Simulation summary

Calculations on orthorhombic PdPtGeSi (space group Pmn21) (2/2 superlattice) with GGA-PBEsol yield a V/N of 15.4 Å^3/atom.
Calculations on tetragonal Ga2SbAs (space group P-4m2) (2/2 superlattice) with GGA-PBE (remark: doubtful: the k-mesh, or the interpolation on it, may be too coarse) yield a bulk elastic modulus of 52 GPa.
Calculations on orthorhombic CdMgZn2Se2S2 (space group Cmm2) (1/1 superlattice) with vdW-DF yield an electron effective mass m* of 0.15 mₑ.
Calculations on a two-dimensional structure of SnS2 (parallel-stacked bilayer, S on top of Sn) with PBE+D3(BJ) yield a conduction band minimum below the vacuum level of 5.38 eV.
With GGA-PBEsol, we obtain for orthorhombic ZnSnSbAs (space group I212121) (1/1 superlattice) a V/N of 28.0 Å^3/atom.
Calculations on tetragonal NiCuAl (space group I4mm) with GGA-PBE yield a calculated VBM–CBM gap of 0.00 eV.
With GGA-PBEsol, we obtain for rhombohedral TiCrCoNiSb2 (space group R3m) (1/1 superlattice) a magnetization M of 0.50 μ_B/atom.
Calculations on a two-dimensional structure of SnTe2 (two monolayers stacked with a 180° twist, tellurium above tin) with PBE+D3 (remark: doubtful) yield a density of states within about 0.2 eV of the Fermi energy of 0.438 states/eV per atom.
Calculations on a two-dimensional structure of Bi2Se3 (bilayer, 0° twist, Se over deeper-lying Se) with PET-OMat-S+D3(BJ) (machine-learned potential) yield an adhesion energy between the two layers of 0.350 J m⁻².
With GGA-PBE, we obtain for hexagonal Ta4NbVN6 (space group P-6) (2/2 superlattice) a calculated VBM–CBM gap of 0.00 eV.
With r2SCAN+rVV10, we obtain for trigonal WMoS2Te2 (space group P3m1) a hole conductivity effective mass (directional harmonic mean) of 0.894 mₑ.
With PBE+D2, we obtain for a sheet of NbS2 a calculated VBM–CBM gap of 0.00 eV.
Calculations on tetragonal Hf2SiGeO8 (space group I-4) with GGA-PBE yield an electron effective mass m* of 1.19 mₑ.
With MEAM (force field), we obtain for tetragonal FeCo2Mn (space group P4/mmm) an elastic stiffness coefficient c44 of 100.2 GPa, a maximum phonon frequency at Γ (simulation cell) of 273.8 cm⁻¹, a Poisson's ratio ν_H in the Hill approximation of 0.350, a polycrystalline longitudinal sound velocity of 5.851 km/s, a transverse sound velocity v_t of the polycrystalline aggregate of 2.811 km/s and an elastic-constant Debye temperature T_D of 417.4 K.
With PBE+D3(BJ), we obtain for ZrSnSe2S2 (space group P2/m) (2 + 2 superlattice) an average distance from S to its 3 nearest neighbors of 2.590 Å and an average distance from Se to its 3 nearest neighbors of 2.721 Å.
Calculations on cubic CsGeBr3 with GGA-PBEsol yield an electron effective mass m* of 0.07 mₑ.
With GGA-PBE, we obtain for hexagonal HfZr (space group P-6m2) (1/1 superlattice) a (ρλ)_c of 14.07 10⁻¹⁶ Ω m².
With PBE0@PBE, we obtain for a two-dimensional structure of InGaSe2 (2L, θ = 180°, Se atop Se) (remark: doubtful) a valence band maximum below the vacuum level of 6.57 eV.
Calculations on a two-dimensional structure of Bi2SeTe2 (2L, θ = 180°, Te atop Te) with revPBE+D3(BJ) (remark: doubtful) yield a valence band maximum below the vacuum level of 5.46 eV.
With r2SCAN+D3(BJ), we obtain for a two-dimensional structure of GaS (bilayer, one layer rotated by 180°, S at the hollow site) a conduction band minimum below the vacuum level of 3.70 eV.
Calculations on tetragonal TiCo2Al (space group P4/mmm) with revPBE yield a density of states within about 0.4 eV of the Fermi energy of 0.496 states/eV per atom, a spin polarisation near the Fermi level of 51.45 % and a highest spin magnetic moment among all atomic sites of 0.707 μB. As measured, TiCo2Al (Fm-3m) has an ordered moment of 0.35 μB (for Co).
Calculations on TaNbN2 (space group Pmm2) (2 + 2 superlattice) with GGA-PBE (remark: doubtful) yield a hole conductivity effective mass (directional harmonic mean) of 0.183 mₑ.
Calculations on trigonal HfNbCN (space group P3m1) with r2SCAN+rVV10 yield an E_form of -1.30 eV per atom.
With MACE-MPA-0 (machine-learned potential), we obtain for orthorhombic PbSiCSn (space group Pmn21) a V/N of 21.3 Å^3/atom.